1. Na3As-type trilithium phosphide: AFQMC on cohesion (against r2SCAN) auxiliary-field quantum Monte Carlo correction to the cohesive energy 0.09 eV/atom
2. Cs$_{2}$ZnTe (Fm$\bar{3}$m, No. 225): r2SCAN+rVV10 calculated lowest direct bandgap 2.18 eV
3. CaMgF$_{4}$ (P2/c, No. 13): hybrid DFT (HSE06) calculated bandgap 9.3 eV
4. SrGa$_{2}$O$_{4}$ (strontium gallate) (C2, No. 5): hybrid DFT (HSE06) calculated lowest direct bandgap 4.66 eV
5. MnLi2H4 (Cmmm): DFT (r2SCAN) bulk elastic modulus 31 GPa
6. LiHgPS$_{4}$ (I$\bar{4}$, No. 82): AFQMC on the volume (with the RPA's size correction) bulk modulus K calculated with AFQMC 31.1 GPa, AFQMC equilibrium volume 22.84 Å³/atom, relative AFQMC correction to the equilibrium volume -3.4 %
7. Ba$_{5}$(BO$_{3}$)$_{3}$Br (C222$_{1}$, No. 20), gap: HSE06, wavelength: 589, thickness: 500: an independent-particle absorption spectrum (r2SCAN, shifted to HSE06's gap) calculated blueshift of the optical absorption onset from the electronic band gap 0.77 eV, refractive index at 589 nm 1.78, birefringence at 589 nm 0.007
8. Zr3V2Ge3 (P63/mcm): DFT (r2SCAN) calculated bandgap 0.0 eV
9. NaCl (table salt) (P6$_{3}$/mmc, No. 194): hybrid DFT (HSE06) calculated bandgap 6.1 eV [experiment: NaCl (rocksalt, Fm-3m): band gap 8.4 eV (80 K, direct, Γ15(3/2)-Γ1 interband threshold, optical absorption)]
10. BaPtSi$_{3}$ (I4mm, No. 107): DFT (r2SCAN) volume per atom 20 Å³/atom
11. Rb2AgVSe4 (Fddd): r2SCAN+rVV10 volume per atom 30 Å³/atom [experiment: volume 30.71 Å³/atom (diffraction)]
12. Y$_{3}$VO$_{6}$ (Cmc2$_{1}$, No. 36): hybrid DFT (HSE06) HSE06 Young's modulus 167 GPa, shear modulus 64.1 GPa, bulk modulus K at the HSE06 level 143 GPa
13. Ti$_{6}$AuSb (Pm$\bar{3}$, No. 200): DFT (r2SCAN) (remark: the magnetic order is undecided) largest site-resolved magnetic moment 0.21 μ_B, magnetic polarization J 0.00 T, magnitude of the spin polarisation P at the Fermi energy 0.00 %, energetic preference for ferromagnetism over the lowest-lying alternative ordering -1 meV per magnetic atom
14. α-manganese(II) molybdate (C2/m, No. 12): r2SCANh calculated bandgap 3.1 eV
15. Ti5O2 (C2/c), (112) surface: DFT (r2SCAN) surface energy γ 2.0 J/m^2
16. Ca2Zr3O8 (C2/m): DFT (r2SCAN) density 4.30 g/cm³, decomposition energy ΔE$_{d}$ (compound minus competing phases) 59 meV/atom, atomization energy per atom 6.95 eV/atom